First-principles data

Compound, Space group, Case, Method, Remark, Result, expt.
chalcopyrite ZnGeAs2, I-42d, "Cu replacing Zn, dopant: Cu, 25%", MS2, -, calculated widest gap near the Fermi level 0.423 eV; calculated gap between filled and empty levels 0.000 eV, undoped ZnGeAs2 (I-42d): band gap = 1.15 eV
Al2 Ga1 In1 S6, R3, "neutral In-on-Al antisite (site 1 of 2), calculated in a cell of 30 atoms", r2SCANh, -, calculated widest gap near the Fermi level 2.847 eV; calculated gap between filled and empty levels 2.847 eV, -
O9 Pb3 Ti2 Zr1, P4mm, -, r2SCAN0, -, calculated widest gap near the Fermi level 4.179 eV; calculated gap between filled and empty levels 4.179 eV, -
ordered Hf0.75Zr0.25O2, Pmm2, "N replacing O (site 3 of 6), dopant: N, 6.25%", HSE06, -, calculated widest gap near the Fermi level 2.975 eV; calculated gap between filled and empty levels 1.753 eV; net spin moment of the cell 1 μB; largest spin moment on one atom 0.588 μB, -
CdZnS2, P3m1, "As substituting for S (site 1 of 6), 16.7% As", r2SCAN, -, calculated widest gap near the Fermi level 0.389 eV; calculated gap between filled and empty levels 0.000 eV, -
ordered CdS0.5Se0.5, P3m1, "neutral Se vacancy (site 2 of 2), calculated in a cell of 32 atoms", PBE0@PBE, -, calculated widest gap near the Fermi level 2.200 eV; calculated gap between filled and empty levels 2.200 eV, -
ordered Cd0.5Zn0.5Te, P-4m2, -, PBE, -, calculated widest gap near the Fermi level 1.089 eV; calculated gap between filled and empty levels 1.089 eV, -
alpha-quartz GeO2, P3221, "neutral Ge vacancy, 27-atom cell", HSE06@PBE, doubtful, calculated widest gap near the Fermi level 2.072 eV, "undoped GeO2 (hexagonal, quartz type, P3121): band gap = 6.6 eV"
tetragonal gamma-LiAlO2, -, "neutral Al vacancy, calculated in a cell of 32 atoms", PBEsol+D3(BJ), -, calculated widest gap near the Fermi level 4.188 eV; calculated gap between filled and empty levels 0.314 eV, -
2H-WS2, P63/mmc, "(0001) biaxial strain, ε∥ = +2.4%", optB86b-vdW, -, calculated widest gap near the Fermi level 0.871 eV; calculated gap between filled and empty levels 0.871 eV, "unstrained WS2 (P63/mmc): band gap = 1.4 eV (indirect, bulk)"
Bi2 S1 Sb2 Te5, Pm, -, PBE+D3(BJ), -, calculated widest gap near the Fermi level 0.304 eV; calculated gap between filled and empty levels 0.304 eV, -
Ge2 N8 Si1 Sn3, Pm, "In replacing Sn (site 2 of 3), 1-in-6 replacement", revPBE, -, calculated widest gap near the Fermi level 1.043 eV; calculated gap between filled and empty levels 0.000 eV, -